Calculated properties

Within HSE06 hybrid DFT, PbO (lead monoxide) (space group P6_3mc, #186) is found to have a theoretical minimum direct energy gap of 2.208 eV. Experiment gives PbO (P4/nmm) a smallest direct gap of 2.84 eV (300 K, optical absorption).
Within vdW-DF2, Cd3 Mg2 S3 Se2 (space group Imm2, #44) (remark: doubtful: it includes the strain energy of another functional's geometry) is found to have an enthalpy of formation of -1.2 eV per atom.
Within rVV10, ordered Al0.5Ga0.5Se (space group Cm, #8) is found to have a mh* (harmonic average over directions) of 0.244 m₀.
Within HSE06 hybrid DFT, Ge1 H6 Sr1 (space group R-3m, #166) is found to have an enthalpy of formation of 0.0 eV per atom.
Bi1 Cu2 In1 (space group Pmm2, #25) was studied in HSE06 hybrid DFT (remark: without LO-TO splitting), where its highest optical phonon frequency at Γ equals 188 cm-1.
Ba2 O5 Sc2 (space group P4/mmm, #123) (at 20 GPa) was studied in r2SCAN meta-GGA, where its theoretical minimum direct energy gap equals 2.050 eV.
Within DFT (PBEsol), Ge3 S1 Se2 Sn1 Te1 (space group Pm, #6) (Pm order with 46% unlike pairs) is found to have an a-axis length of 4.096 angstrom, a length of lattice vector b of 7.990 angstrom, a c-axis length of 5.728 angstrom, a density of 5.795 g/cc and a mean nearest-neighbour distance of 2.640 angstrom.
Within r2SCAN meta-GGA, Ag1 Sn1 (space group P4mm, #99) is found to have an enthalpy of formation of 0.2 eV per atom.
Ge2 La1 Zn1 (space group P2_1/m, #11) was studied in DFT (PBEsol), where its a-axis length equals 4.405 angstrom, its length of lattice vector b equals 4.447 angstrom, its c-axis length equals 8.767 angstrom, its density equals 6.981 g/cc, its mean nearest-neighbour distance equals 2.639 angstrom and its cell angle beta (conventional cell) equals 104.5 degrees.
Nb1 Si4 Zr5 (space group P4/m, #83) was studied in DFT (PBEsol), where its reflectivity at 589 nm equals 50.21 %, its optical constant n at 589 nm equals 3.272, its optical constant k at λ = 589 nm equals 2.834, its optical constant n at 193 nm equals 2.080 and its optical constant k at λ = 193 nm equals 2.542.
Ge2 Mo1 V2 (space group P4/mbm, #127) (+1% biaxial strain in the (110) plane) was studied in HSEsol, where its atomic volume equals 14 Å3/atom.
Within SevenNet-0 (machine-learned potential), Cd1 Mg7 S5 Se3 (space group P3m1, #156) is found to have an atomic volume of 25 Å3/atom.
Within GAM, Pt1 Ru8 (space group I4/mmm, #139) (remark: doubtful: it includes the strain energy of another functional's geometry) is found to have an enthalpy of formation of 0.1 eV per atom.
Within HSE06 hybrid DFT, Al1 In1 P1 Sb1 (space group P222_1, #17) is found to have a theoretical minimum direct energy gap of 0.928 eV.
ordered Ta0.3Nb0.7 (space group C2/m, #12) was studied in PET-MAD-S 1.6 (machine-learned potential), where its shear modulus (VRH average) equals 19.02 GPa, its Young's modulus (Voigt–Reuss–Hill average) equals 54.01 GPa, its VRH Poisson's ratio equals 0.420, its polycrystalline longitudinal sound velocity equals 3.564 km s⁻¹, its transverse sound velocity vt of the polycrystalline aggregate equals 1.323 km s⁻¹ and its elastic-constant Debye temperature TD equals 169.8 K. In the lab, Ta0.3Nb0.7 (alloy, Im-3m) shows a Debye temperature of 259 K.
Within r2SCAN meta-GGA, Mo5 Nb3 (space group Imm2, #44) is found to have an atomic volume of 16 Å3/atom.
Y2ScInN4 (space group C2) was studied in HSE06 hybrid DFT, where its theoretical band gap equals 1.8 eV.
K2FeRuO6 (space group R3m) (-1.5% uniaxial strain along [0001]) was studied in HSE06 hybrid DFT, where its maximum site-projected spin moment equals 1.905 μ_B.
Within HSE06 hybrid DFT, ordered Ge0.5Si0.5O2 (space group Fdd2, #43) (+3% uniaxial strain along [001], other dimensions held) is found to have a theoretical minimum direct energy gap of 6.183 eV.
Within MACE-MPA-0 (machine-learned potential), Hf2 Ta5 (space group I4/mmm, #139) is found to have an enthalpy of formation of 0.1 eV per atom.
Within DFT (PBEsol), Hg3 Mn1 Se4 (space group P-43m, #215) (+1% biaxial strain in the (111) plane, other dimensions held) (remark: doubtful: the differences between the cells may be largely numerical noise or rounding) is found to have an element-resolved orbital moment for the most magnetic element of 0.012 μ_B.
Within optB88-vdW, As1 Cs1 Na2 O4 (space group I-42m, #121) (remark: doubtful) is found to have a mh* (harmonic average over directions) of 1.874 m₀.
Within DFT (PBEsol), As3 Au1 Ca2 Cu4 (space group P-4m2, #115) (+1.2% biaxial strain in the (001) plane) is found to have a N(E) within ~0.2 eV of EF of 0.335 states/eV per atom and an average in-plane stress (σxx + σyy)/2 (tensile > 0) of 1.245 GPa.
Within r2SCAN meta-GGA, Ag4 C1 S1 Sr1 (space group P-6m2, #187) is found to have a N(E) within ~0.2 eV of EF of 0.216 states/eV per atom.
Al1 Fe7 (space group Fm-3m, #225) was studied in r2SCAN meta-GGA (remark: doubtful), where its atomic volume equals 12 Å3/atom.
Hg3 S4 Sn1 (space group P-43m, #215) (-1% biaxial strain in the (001) plane) was studied in evGW0@PBEsol, where its theoretical minimum direct energy gap equals 1.537 eV.
Within r2SCAN meta-GGA, Al2 B6 Li1 (space group P6/mmm, #191) is found to have a bulk modulus K of 181 GPa.
La2RhIn4Ge2 (space group I4/mmm) was studied in r2SCAN meta-GGA, where its bulk modulus K equals 74 GPa.
Within BEEF-vdW, C10H12Br2CuN4O2 (space group P-1, #2) (remark: doubtful: it relaxed to a cell whose proportions differ from the given one's by over 8%) is found to have a maximum site-projected spin moment of 0.461 μ_B.
In3 P2 Sb1 (space group I4/mmm, #139) (at 1 GPa) was studied in HISS, where its theoretical band gap equals 0.0 eV.
Within DFT-LDA, FePd2Au (space group R-3m) is found to have a total magnetic moment per atom of 0.9 μB/atom.
MgCr5S8 (space group F-43m) was studied in DFT-LDA, where its total magnetic moment per atom equals 1.1 μB/atom.